Calculated properties

| crystal | symmetry | case | expt. | method | remark | result |
|---|---|---|---|---|---|---|
| hexagonal ordered Sn0.5Ge0.25Si0.25 | P63mc | In substitutional on Sn (In_{Sn}) (next to 1 Ge and 3 Sn), 1/16 substitution | - | r²SCAN | - | length of lattice vector a 4.236 Å; c-axis length 14.35 Å; average of the 4 shortest interatomic distances from the doping site 2.694 Å; relative change in volume per atom -0.418 % |
| orthorhombic CoNi5(0 1 0) surface | Cmmm | film 10.4 angstroms in thickness | - | optB88-vdW | - | work function Φ 4.6 eV |
| tetragonal Ba2Pt3ZnSi4 | P-4m2 | neutral B interstitial (B_{i}), 30-site supercell, all Δμ = 0 relative to the elemental phases | - | r²SCAN | - | energy of formation 1.0 eV |
| Hf6FeTe2 | P31m | Cl substituting for Te, 1 in 6 | - | LDA | - | N(E) within ~0.4 eV of EF 0.755 states/eV per atom |
| orthorhombic ScCuSnS3 | Cmc21 | - | - | HSE | - | volume per atom 20 Å^3/atom |
| hexagonal WNi3(0001) surface | P63/mmc | film 8.4 angstroms in thickness | - | EAM (force field) | - | surface energy σ 1.7 J/m^2 |
| Au2Al | Pnma | (100) surface, 13.6 Å film | - | HSE | - | work function Φ 4.6 eV |
| 6R-TaSe2 | R3m | Au substituting for Ta (site 1 of 2), 1 in 8 | - | optPBE-vdW | - | N(E) within ~0.4 eV of EF 0.551 states/eV per atom |
| tetragonal MoPt5Cu4(1 1 0) surface | P4/mmm | film 7.8 angstroms in thickness | - | HSE | - | N(E) within ~0.2 eV of EF 0.400 states/eV per atom |
| LaY2RhPd2Sn3 | Amm2 | (010) surface, 6.5 Å film | - | r²SCAN | - | surface energy σ 1.3 J/m^2 |
| ilmenite NiTiO3 | R-3 | - | volume = 10.08 Å³/atom (diffraction) | PET-OMat-S (machine-learned potential) | not the ground state | volume per atom 10 Å^3/atom |
| hexagonal YVN2(11-20) surface | P63/mmc | film 7.7 angstroms in thickness | - | r²SCAN | doubtful | magnetic moment 0.2 μB per atom |
| monoclinic PdTa2Te6 | C2/m | neutral Pd on the Te site (Pd_{Te}) (site 3 of 3), 27-site supercell, all Δμ = 0 relative to the elemental phases | - | r2SCAN+SOC | doubtful: it includes the strain energy of another functional's geometry | energy of formation 1.0 eV |
| monoclinic Hg3Zn3SeTe5 | Pm | Au substitutional on Hg (Au_{Hg}) (site 3 of 3), 1/6 substitution | - | r2SCAN+D3(BJ)-ATM | doubtful: the moment doesn't fit the electron count, so bands are partly filled on this k-mesh | total magnetic moment per cell 0.523 μB; maximum local spin moment 0.072 μB |
| monoclinic FeRhS4(0 0 1) surface | P21/c | film 11.0 angstroms in thickness | - | PBEsol+DMFT | - | largest screened d-shell local moment in the paramagnetic phase 0.876 μB; largest equal-time local magnetic moment of any d shell 1.715 μB; ratio of the quasiparticle effective mass to the band mass 2.139 |
| monoclinic IrPTe(0 0 1) surface | P21/c | film 9.1 angstroms in thickness | - | vdW-DF-C09 | - | work function Φ 4.6 eV |
| orthorhombic Cd6S5Se | C222 | - | - | r²SCAN | - | hole conductivity effective mass (directional harmonic mean) 0.331 m0; Hill shear modulus 16.72 GPa; polycrystalline Young's modulus (Hill) 45.83 GPa; Poisson's ratio (Voigt–Reuss–Hill average) 0.370; longitudinal acoustic velocity (polycrystalline average) 4.080 km/s; vt (polycrystal) 1.852 km/s |
| orthorhombic YGeBi(0 0 1) surface | Cmcm | film 6.2 angstroms in thickness | - | HSE | - | calculated electronic band gap 0.0 eV |
| Mg2Sn2PAs3 | C2 | N substituting for P, 1 in 4 | - | r2SCAN+SOC | doubtful: it includes the strain energy of another functional's geometry | ΔE_sub 0.8 eV |
| tetragonal Mg3Pt12Ge | P4/mmm | neutral Ge on the Pt site (Ge_{Pt}) (site 2 of 5), 32-atom host supercell | - | HSE | - | N(E) within ~0.4 eV of EF 0.481 states/eV per atom |
| C15 TiCo2 | Fd-3m | Be substitutional on Co (Be_{Co}), Be doping level: 25% | - | r²SCAN | - | length of lattice vector a 6.519 Å; average of the 6 shortest interatomic distances from the doping site 2.225 Å; relative change in volume per atom -3.384 % |
| monoclinic Rb2KTlI4 | P2/m | neutral missing I atom (V_{I}) (next to 1 K, 3 Rb and 2 Tl), 32-site supercell, all Δμ = 0 relative to the elemental phases | - | PET-OMat-S+D3(BJ) (machine-learned potential) | - | energy of formation 3.0 eV |
| triclinic Nb5S2 | P-1 | neutral S self-interstitial (S_{i}), S-rich case, periodic cell with 28 atoms | - | r2SCAN+D3(BJ) | - | energy of formation -0.6 eV |
| EuZn2Si2 | Fmmm | - | - | GGA-PBEsol | - | length of lattice vector a 5.860 Å; b-axis length 5.865 Å; c-axis length 10.17 Å; volumetric mass density 6.442 g/cc; average nearest-neighbor distance 2.562 Å; average distance between Si and its 5 nearest neighbours 2.456 Å |